{"compound": "ordered Ge₂.₅Si₀.₅N₄", "space_group": "#216", "system": "(001)-plane biaxial strain: -1%", "method": "DFT-PBE", "electron effective mass m* [m0]": 0.38}
{"compound": "TaVC₂", "space_group": "#187", "system": "uniaxial strain ε = +2% along [0001]", "method": "MS2", "remark": "doubtful", "average v_F [10⁵ m/s]": 3.336}
{"compound": "2H-carborundum", "system": "wurtzite starting geometry", "method": "DFT-PBEsol", "single-crystal elastic constant C33 [GPa]": 544.5, "single-crystal elastic constant C44 [GPa]": 148.8, "polycrystalline Poisson's ratio ν (Hill average)": 0.178, "Vickers hardness (empirical model) [GPa]": 27.64, "speed of sound (longitudinal, polycrystalline) [km/s]": 12.09, "shear sound speed (polycrystalline) [km/s]": 7.560, "experimental value": "SiC (hexagonal, P63mc): Vickers hardness = 2500 kgf/mm² (load 50-1000 g); SiC (phase not stated): Poisson's ratio = 0.14 (ceramic grade SiC-2), longitudinal speed of sound = 11.7 km/s (ceramic, armour-grade tile, density 3.155 g/cm3, ultrasonic), transverse speed of sound = 7485 m/s, or 7.485 km/s (ceramic)"}
{"compound": "Hg4SeTe2S", "space_group": "Pm", "system": "Pm order with 46% unlike pairs", "method": "DFT-PBEsol", "unit-cell parameter a [Å]": 6.255, "unit cell dimension b [Å]": 4.426, "unit-cell edge length c [Å]": 8.875, "ρ_calc [g/cm³]": 7.897, "average distance from each atom to its closest neighbor [Å]": 2.645}
{"compound": "KAgO", "space_group": "#139", "method": "DFT-PBEsol", "K_0 [GPa]": 33}
{"compound": "NbCo₆Ge₃Si₃", "space_group": "#183", "system": "shear strain of +4.5% between the [0001] and [11̄00] directions", "method": "DFT-PBEsol", "density of states within about 0.4 eV of the Fermi energy [states/eV per atom]": 0.680, "E_strain [meV atom⁻¹]": 8.467, "shearing stress (τ) [GPa]": 4.976}
{"compound": "ordered W₀.₅Mo₀.₅N", "space_group": "#44", "method": "LAK", "calculated band gap E_g [eV]": 0.0}
{"compound": "ordered CoNiGe₀.₅Si₁.₅", "space_group": "#6", "system": "uniaxial strain ε = -2% along [001]", "method": "DFT-PBEsol", "calculated band gap E_g [eV]": 0.0}
{"compound": "InGaAlP₃", "space_group": "#156", "method": "RPBE", "electron effective mass m* [m0]": 0.11}
{"compound": "VCuO₄", "space_group": "#74", "method": "PET-OMat-S (machine-learned potential)", "mean atomic volume [Å³ per atom]": 12}
{"compound": "ordered Hf₀.₂₅Ti₀.₇₅O₂", "space_group": "#6", "system": "(001)-plane biaxial strain: +2%", "method": "HSEsol", "calculated band gap E_g [eV]": 4.2}
{"compound": "Ag₄PdNiSn₂", "space_group": "#115", "method": "TPSS", "remark": "doubtful: it includes the strain energy of another functional's geometry", "ΔH_f [eV per atom]": -0.1}
{"compound": "NbReS₂Se₂", "space_group": "#187", "method": "PBE+D3(BJ)", "density of states within about 0.2 eV of the Fermi energy [states/eV per atom]": 0.741}
{"compound": "B2NP", "space_group": "P-6m2", "method": "SevenNet-l3i5+D3(BJ) (machine-learned potential)", "remark": "doubtful: it relaxed to a cell whose proportions differ from the given one's by over 8%", "shear modulus (VRH average) [GPa]": 25.47, "Young's modulus E in the Hill approximation [GPa]": 69.92, "single-crystal elastic constant C11 [GPa]": 339.8, "single-crystal elastic constant C12 [GPa]": 265.6, "single-crystal elastic constant C13 [GPa]": -7.49, "single-crystal elastic constant C33 [GPa]": 55.93}
{"compound": "ZrSSe", "system": "sheet, +0.8% biaxial strain in its plane", "method": "HSE06@PBE", "calculated band gap E_g [eV]": 1.6}
{"compound": "indium orthoniobate", "space_group": "#65", "method": "DFT-PBE", "mean atomic volume [Å³ per atom]": 13, "experimental value": "InNbO4 (P2/c): volume = 11.96 Å³/atom (diffraction)"}